Calculated properties

With PBEsol, we obtain for TaSiC2 (space group P6_3mc, no. 186) a D(E) averaged from about 0.2 eV below to about 0.2 eV above E_F of 0.347 states/eV per atom.

Calculations on Zr3SiO8 (space group P2/m) (on the lattice of Sn3SiO8) with r2SCAN yield a m_h* (harmonic average over directions) of 2.296 m0.

With r2SCAN+rVV10, we obtain for PbSiPAs (space group R3m, no. 160) (under 2 GPa) an average v_F of 10.63 10⁵ m/s.

Calculations on Bi6S2Se3Te4 (space group Cm, no. 8) with PBE+D3 (remark: doubtful: the gap is so narrow that the bands may be inverted) yield an average electron effective mass of 0.09 m0.

Calculations on β-nickel monoaluminide with PBE yield a volume of 12 A^3/atom. When it is measured, the volume is 11.96 Å³/atom (diffraction).

With LDA, we obtain for zinc-blende SnGe a volume of 28 A^3/atom.

Calculations on ω-tantalum with EAM (force field) yield a volume of 17 A^3/atom. Experiment gives Ta (P-421m) a volume of 18.41 Å³/atom (diffraction).

With PBEsol, we obtain for LiNbO3 (space group C2/m) (+1.6% uniaxial strain along [100]) (remark: doubtful) a m_h* (harmonic average over directions) of 1.491 m0.

With PBE, we obtain for GeSiO4 (space group P-42_1m, no. 113) (biaxially strained by +2% in the (001) plane, cell otherwise fixed) a theoretical bandgap energy of 2.4 eV.

With PBE+D3, we obtain for β-GaS (space group P63/mmc) (+4.5% biaxial strain in the (0001) plane) a theoretical bandgap energy of 0.5 eV. Measurements on unstrained GaS (beta polytype, hexagonal, P63/mmc) find a band gap of 2.59 eV (77 K).

With revTPSS, we obtain for Mg3Al2N4 (space group C2/c) (remark: doubtful) a m_h* (harmonic average over directions) of 0.737 m0.

With PET-OMat-S (machine-learned potential), we obtain for Pt2InSb (space group P21/m) (remark: without LO-TO splitting) a highest-frequency Γ mode without LO–TO splitting of 164 cm^-1.

With r2SCAN, we obtain for Be2ZnF6 (space group C222, no. 21) ((001) plane strained biaxially by +2.4%) an average electron effective mass of 0.77 m0.

Calculations on Pb2ZrSnO6 (space group I4mm, no. 107) with LDA yield a formation energy per atom of -2.2 eV atom⁻¹.

Calculations on tungsten mononitride (space group P6_3mc, no. 186) with SevenNet-l3i5 (machine-learned potential) yield a formation energy per atom of -0.3 eV atom⁻¹. When WN (phase not stated) is measured, the formation enthalpy is -24 kJ/mol.

With LDA, we obtain for MgCd2ZnSe4 (space group R3m, no. 160) (remark: doubtful: the cell isn't fully relaxed) a volume of 26 A^3/atom.